DFT results

CsSr2Br4Cl in I4/mcm by HSE06 -> computed least direct gap 5.96 eV
LiAl(CO3)2 in R-3 by HSE06 -> computed band gap 6.8 eV
SrLu2Ga2O7 in I4/mmm by r2SCAN -> density 8.20 g/cm³, energy above competing phases 115 meV/atom, cohesive energy 5.93 eV/atom
YPd3S4 in Pm-3n by r2SCAN -> energy of formation -1.0 eV/atom
VW4Si2B in I4/mcm by r2SCAN -> energy of formation -0.3 eV/atom
Li2Mn2O5 in C2 by r2SCAN+U -> density 4.17 g/cm³, energy above competing phases 65 meV/atom
CaHg2 in P6/mmm by derived from the RPA on formation and cohesion (on PBEsol's orbitals) -> formation energy of a compound per Hg atom by the RPA -0.74 eV
Ni2ZnB in Cmcm, spin polarization neglected by r2SCAN -> density 8.08 g/cm³, cohesive energy 4.43 eV/atom, states at Fermi level 0.451 per eV per atom
EuPdSn in Pnma by r2SCAN -> net moment 0.0 μB/atom
Zr2Fe3Al in R-3m by r2SCAN -> net moment 0.0 μB/atom
NiFeO(PO4) in C2/c by r2SCAN+U -> largest atomic moment 3.98 μB, magnetisation 0.00 T, lead of parallel spins over the best other order -64.1 meV per magnetic atom
NiOsO4 in I41md by r2SCAN+U -> net moment 0.0 μB/atom
Co2Mn3F10 in C2 by r2SCAN+U -> energy of formation -2.7 eV/atom
cobalt rhodite in Fd-3m by r2SCAN+U fit to orders -> magnon bandwidth by the fit to orders 5 meV, Curie-Weiss temperature by the fit to orders -19 K, magnon speed by the fit to orders 1.6 km/s; vs experimental value: highest magnon energy 3.8 meV (roughly, at 4 K, by inelastic neutron scattering, on a powder), Curie-Weiss temperature -35.8 K (for Co, from the magnetic susceptibility, on a polycrystal)
alpha-lead dioxide in Pbcn, spin polarization neglected by r2SCAN -> density 9.66 g/cm³, cohesive energy 3.80 eV/atom, states at Fermi level 0.02 per eV per atom; vs experimental value: PbO2 (P42/mnm): cohesive energy 970.7 kJ/mol (standard enthalpy of atomisation at 298 K); PbO2 (α (columbite type), Pbcn): density 9.75 g/cm³
sodium chromate in P-3m1 by r2SCAN -> density 2.82 g/cm³, energy above competing phases 48 meV/atom, cohesive energy 4.44 eV/atom; vs experimental value: Na2CrO4 (Cmcm): density 2.72 g/cm³, cohesive energy 2950.1 kJ/mol (enthalpy of atomisation at 298.15 K)